{"compound": "triclinic Cu19Sn16", "space_group": "P1", "method": "r²SCAN", "bulk modulus B [GPa]": 94}
{"compound": "hexagonal Ba3Ta6Si4O26", "space_group": "P-62m", "method": "r²SCAN", "density [g cm⁻³]": 6.15, "decomposition energy ΔEd (compound minus competing phases) [meV atom⁻¹]": -29, "atomization energy per atom [eV/atom]": 6.98}
{"compound": "K3YV2O8", "space_group": "P-3m1", "system": "(01-11) surface", "method": "r²SCAN", "surface energy σ [J/m^2]": 0.57}
{"compound": "monoclinic Ba7Cr(O2)8(1 0 0) surface", "space_group": "Cm", "method": "r²SCAN", "surface energy σ [J/m^2]": 0.09}
{"compound": "Sc2Ge2O7", "space_group": "Fd-3m", "system": "Sb on Ge's site", "method": "the study of a defect in HSE06 (with r²SCAN's lattice and size correction)", "donor level below the CBM (HSE06) [eV]": 1.25, "defect acceptor ionization energy EA − EV calculated with HSE06 [eV]": 4.35, "HSE06 trap depth of the deepest defect level, relative to the nearest band edge [eV]": 1.25}
{"compound": "Mg3In", "space_group": "R-3m", "method": "r²SCAN", "net magnetization [μB per atom]": 0.00}
{"compound": "orthorhombic Rb2ZnSnSe4", "space_group": "Fddd", "method": "r²SCAN", "V/N [A^3/atom]": 33.7}
{"compound": "pilsenite (Bi4Te3)", "experimental value": "volume 34.22 Å³/atom (diffraction)", "method": "r²SCAN+rVV10", "V/N [A^3/atom]": 34.8}
{"compound": "ZrCuSiAs-type LaZnAsO", "space_group": "P4/nmm", "method": "HSE", "formation enthalpy [eV/atom]": -2.01}
{"compound": "K2NiF4-type Ca2SiO4", "space_group": "I4/mmm", "experimental value": "Ca2SiO4 (phase not stated): density 2.97 g/cm³ (293 K, approximate)", "method": "r²SCAN", "density [g cm⁻³]": 3.87, "decomposition energy ΔEd (compound minus competing phases) [meV atom⁻¹]": 157, "atomization energy per atom [eV/atom]": 6.04}
{"compound": "Bi2In4Te9", "space_group": "P21/m", "method": "a calculation of effective masses (r²SCAN on HSE06+D3's structure, without spin-orbit coupling)", "electron effective mass for density of states calculations [m0]": 0.72, "m*_DOS,h [m0]": 2.41, "average effective mass of holes [m0]": 0.88, "minimum interband spacing to the next-higher band over near-edge electron states [eV]": 0.00, "electron effective mass in the lightest direction [m0]": 0.21, "r2SCAN electron effective mass along the heaviest direction [m0]": 0.84}
{"compound": "triclinic BaMg8Zn15S24", "space_group": "P1", "method": "r²SCANh", "formation enthalpy [eV/atom]": -1.26}